La1 O6 Sb1 Zr1 (P312) by r2SCAN meta-GGA → electron effective mass 0.59 m_e
Ca2 Rh3 Ti1 (R-3m) by DFT-LDA → computed bandgap energy 0.00 eV
LuCuP2 (P4/nmm) by r2SCAN meta-GGA → heat of formation -0.94 eV atom⁻¹
Pb4 Se7 Zn3 (R3m) by DFT (PBEsol) → heat of formation -0.44 eV atom⁻¹
Mg5PbSSe5 (R3) by DFT-LDA → C13 37.02 GPa, C33 49.87 GPa, C44 13.27 GPa, Poisson's ratio νH in the Hill approximation 0.389, longitudinal sound velocity vl (polycrystalline) 3.901 km s⁻¹, transverse elastic wave velocity in the polycrystal 1.665 km s⁻¹
Fe2 K6 O5 (Cm), uniaxial strain ∥ [001]: +1.6%, transverse dimensions constant by r2SCAN meta-GGA → computed lowest direct band-gap energy E_dir 1.955 eV
C₂H₆Zn (P2₁/c), under 6 GPa by r²SCAN+D3(BJ) → lowest optical phonon frequency at Γ (imaginary shown as negative) 74.48 cm⁻¹
C5 Si2 Ti1 V2 (P3m1) by DFT (PBEsol) → density of states within about 0.2 eV of the Fermi energy 0.453 states/eV per atom
Ba2 F2 O2 Pt1 (I4/mmm), under biaxial strain of -3.6% in the (110) plane, other dimensions fixed by r2SCAN meta-GGA → density of states within about 0.2 eV of the Fermi energy 0.249 states/eV per atom, mean in-plane stress σ∥ (positive = tensile) -8.912 GPa
Ge3 Mg2 O6 Zn1 (Pm), same cell size and shape as Mg₂Sn₃ZnO₆ by r²SCAN+rVV10 → computed lowest direct band-gap energy E_dir 1.651 eV
CaV2O6 (C2/m), +2.4% biaxial strain in the (001) plane by r2SCAN meta-GGA → lattice parameter a 10.36 angstrom, b-axis lattice constant 3.729 angstrom, length of lattice vector c 7.013 angstrom, mass per unit volume 3.005 g/cc, average nearest-neighbor distance 1.787 angstrom, minimum distance from V to its nearest neighbors 1.632 angstrom; vs lab value: CaV2O6 (C2/m): a = 10.063, b = 3.674, c = 7.04 Å (powder, synchrotron X-ray diffraction, on the paper's own axes)
Pb2AlBiO6 (Fm-3m) by r²SCAN+rVV10 → mean atomic volume 12.6 Å3/atom
Ir1 Si2 (Fm-3m) by DFT (PBEsol) → C44 37.11 GPa, Poisson's ratio νH in the Hill approximation 0.438, longitudinal sound velocity vl (polycrystalline) 5.052 km s⁻¹, transverse elastic wave velocity in the polycrystal 1.675 km s⁻¹, Debye temperature from elastic constants 228.9 K
B4 C2 Cu3 Rh1 Y2 (C222) by DFT (PBEsol) → heat of formation -0.40 eV atom⁻¹
Ag1 Cr2 Cu1 (P4/mmm) by PET-OMat-S (machine-learned potential) → mean atomic volume 13.1 Å3/atom
Ta7 Ti1 (P4/mmm) by DFT (PBEsol) → density of states within about 0.2 eV of the Fermi energy 1.530 states/eV per atom
MnRhCoSi (F-43m), -2% biaxial strain in the (001) plane by r2SCAN meta-GGA → mean atomic volume 12.0 Å3/atom
Nb1 Ni4 Ta1 (P-3m1) by HSE06 hybrid DFT → computed bandgap energy 0.00 eV
Li9 Mg2 O3 Zn1 (P-3m1) by r2SCAN meta-GGA → mean atomic volume 13.2 Å3/atom
Ag1 Co1 Cu1 Ni1 (Pmm2), +1% uniaxial strain parallel to [001] by DFT (PBEsol) → lattice parameter a 2.562 angstrom, b-axis lattice constant 4.274 angstrom, length of lattice vector c 4.504 angstrom, mass per unit volume 9.732 g/cc, average nearest-neighbor distance 2.510 angstrom, minimum distance from Cu to its nearest neighbors 2.556 angstrom
delafossite AgAlO₂ (R-3m) by MN12-SX → computed lowest direct band-gap energy E_dir 4.267 eV
Au2 O3 S1 (P2₁/c) by r2SCAN meta-GGA → mean atomic volume 16.5 Å3/atom
PdPtNiGa (P4/nmm) by DFT (PBEsol) → heat of formation -0.43 eV atom⁻¹
Se4 Ta2 Ti1 (C2/m) by r2SCAN meta-GGA → heat of formation -1.02 eV atom⁻¹